DFT results

Q: What does DFT-r2SCAN give for ψ-Au3In2?
A: The DOS within ~0.2 eV of EF is 0.268 states/eV per atom.

Task: estimate the DFT-PBEsol result for monoclinic PdNiGeSi (Pm) (ε_[100] = +2.4%, uniaxial).
Answer: lattice parameter a 5.590 Å, b 3.313 Å, cell length c 5.961 Å, mass per unit volume 7.996 g/cm^3, mean nearest-neighbour distance 2.360 Å and shortest Ge–neighbor distance in the first coordination shell 2.396 Å

Task: estimate the DFT-PBE result for trigonal TaNbN (P3m1) (using the TaNbC cell parameters).
Answer: DOS within ~0.2 eV of EF 0.442 states/eV per atom, average Fermi velocity 5.810 10⁵ m/s, polarization-averaged intraband plasma energy 5.729 eV, in-plane Drude plasma frequency 5.363 eV, c-axis unscreened plasma energy 6.399 eV and product of resistivity and electron mean free path in the ab plane 11.18 10⁻¹⁶ Ω m²

Q: What does r²SCAN+rVV10 give for rhombohedral Cd2SeTe (R3m) (remark: without LO-TO splitting)?
A: The maximum zone-center phonon frequency (no LO-TO splitting) is 178 cm^-1.

Task: estimate the GW (G0W0 from PBE) result for cubic perovskite barium titanate.
Answer: calculated bandgap 2.96 eV
Experimentally, it has a band gap of 3.41 eV (thermal gap from high-temperature equilibrium conductivity (above 600 C), conductivity minimum vs PO2).

Q: What does MACE-MPA-0 (machine-learned potential) give for NiAs-type molybdenum mononitride (P63/mmc) (ε_[1-100] = +1.5%, uniaxial)?
A: The strain energy Es is 3.480 meV atom⁻¹ and the uniaxial tensile stress (negative in compression) is 7.368 GPa.

Task: estimate the GW (G0W0 from PBE) result for cubic lithium phosphide (Fm-3m).
Answer: calculated bandgap 2.33 eV

Q: What does DFT-PBE give for orthorhombic Ba3Ti2PbO9 (Amm2) (at 8 GPa)?
A: The electron effective mass m* is 0.49 m_0.

Q: What does HSE06@PBE give for wurtzite aluminum antimonide (P63mc) ((0001) biaxial strain, ε = -0.5%)?
A: The calculated bandgap is 1.57 eV.
When unstrained AlSb (F-43m) is measured, the band gap is 1.6 eV (300 K).

Task: estimate the DFT (LDA) result for orthorhombic IrCu (Cmmm) (using the CoCu cell parameters).
Answer: DOS within ~0.2 eV of EF 0.771 states/eV per atom and average Fermi velocity 4.868 10⁵ m/s

Q: What does DFT-PBEsol give for Pb2HfTiO6 (Pmm2)?
A: The lattice parameter a is 4.019 Å, the b is 7.936 Å, the cell length c is 4.195 Å, the mass per unit volume is 9.143 g/cm^3, the mean nearest-neighbour distance is 2.039 Å and the shortest Hf–neighbor distance in the first coordination shell is 1.982 Å.

Q: What does HSE06@PBE give for rhombohedral B2NP (R3m) ((0001) biaxial strain, ε = +1.5%)?
A: The calculated bandgap is 1.38 eV.

Q: What does DFT-PBEsol give for kagome LuMn6Sn6 (P6/mmm) (spins ferromagnetic)?
A: The DOS within ~0.4 eV of EF is 0.593 states/eV per atom, the spin polarization around the Fermi energy is -15.72 % and the maximum site-projected spin moment is 2.311 Bohr magnetons.
Experimentally, LuMn6Sn6 (P6/mmm) has an ordered moment of 2.15 μB (for Mn, 2 K, neutron diffraction).

Q: What does DFT-PBEsol give for orthorhombic SnHg3S3Te (Pmm2)?
A: The E_form is -0.14 eV atom⁻¹.

Task: estimate the DFT (LDA) result for monoclinic HfTi2VO8 (Pm) (remark: doubtful: it includes the strain energy of another functional's geometry).
Answer: E_form -3.33 eV atom⁻¹

Task: estimate the DFT-HSE06 result for Sn3S2Se4 (P3m1).
Answer: calculated bandgap 1.33 eV

Q: What does DFT-PBE give for trigonal CdHg2Se3 (P3m1)?
A: The volume is 30.5 Å³/atom.

Task: estimate the DFT-PBE result for wurtzite aluminum nitride (P63mc) (ε = +2% along [0001], all other strain components zero) (remark: without LO-TO splitting).
Answer: maximum zone-center phonon frequency (no LO-TO splitting) 687 cm^-1
Experiment gives AlN (F-43m) a highest zone-centre phonon of 646 cm⁻¹ (film, infrared spectroscopic ellipsometry).

Q: What does DFT-PBE give for tetragonal Mg2SSe (P-4m2)?
A: The lowest zone-center optical phonon frequency (negative if imaginary) is 103.1 cm^-1, the average high-frequency dielectric constant is 4.343, the zero-frequency electronic refractive index (directional average) is 2.084 and the optical anisotropy Δn (ne − no) is 0.001.

Task: estimate the DFT-PBE result for trigonal CdGeNAs (P3m1).
Answer: lattice parameter a 3.801 Å, cell length c 6.420 Å, mass per unit volume 5.663 g/cm^3 and mean nearest-neighbour distance 2.115 Å

Task: estimate the DFT-PBEsol result for monoclinic Ge2WO5 (C2/m).
Answer: orientationally averaged effective hole mass (harmonic average) 2.737 m_0

Q: What does optB86b-vdW give for tetragonal RbWN2F (P4/mmm)?
A: The volume is 13.8 Å³/atom.

Q: What does PET-OMAD-S (machine-learned potential) give for rhombohedral Li2GeMoO6 (R-3) (at 6 GPa)?
A: The volume is 9.2 Å³/atom.

Q: What does DFT-PBEsol give for SnGeSi2O8 (P321) (P321 order with 100% unlike pairs)?
A: The volume is 18.2 Å³/atom.